We ran r2SCAN+D3(BJ) on w-boron nitride and found that its calculated band gap is 5.7 eV. As measured, BN (hexagonal, P63/mmc) has a band gap of 5.96 eV (indirect). When CuGaS$_{2}$ (copper gallium sulfide) (space group No. 166) is calculated with r2SCAN meta-GGA, the formation energy is -0.5 eV/atom. We ran r2SCAN meta-GGA on Li$_{3}$As (lithium arsenide) (space group No. 194) (at the lattice parameters of Li$_{3}$P) and found that its calculated smallest direct gap is 2.495 eV. When ordered Sc$_{0.75}$In$_{0.25}$N (space group No. 139) is calculated with PET-OMAD-S (machine-learned potential), the shear modulus (Hill average) is 133.1 GPa, the Young's modulus (Hill average) is 325.3 GPa, the elastic constant C11 is 357.0 GPa, the elastic constant C12 is 107.0 GPa, the elastic constant C13 is 119.4 GPa and the elastic constant C33 is 351.8 GPa. When HfZr$_{2}$CN$_{2}$ (space group No. 139) is calculated with DFT-LDA, the formation energy is -1.8 eV/atom. When cubic sodium antimonide is calculated with PET-OMAD-S (machine-learned potential), the volume is 26 Å³/atom. As measured, Na3Sb (P63/mmc) has a volume of 29.48 Å³/atom (diffraction). We ran DFT (PBEsol) on GaTlPAs (space group No. 160) and found that its formation energy is -0.1 eV/atom. When orthorhombic SiS2 (space group Ibam) is calculated with PBEsol on HSE06 bands with spin–orbit coupling, the electron mobility at 300 K (mean over directions) is 68.81 cm²/(V s), the electron mobility at 300 K (in the strained plane, on average) is 61.67 cm²/(V s), the electron mobility at 300 K (normal to the strained plane) is 83.09 cm²/(V s), the hole mobility at 300 K (mean over directions) is 26.27 cm²/(V s), the hole mobility at 300 K (in the strained plane, on average) is 21.73 cm²/(V s) and the hole mobility at 300 K (normal to the strained plane) is 35.34 cm²/(V s).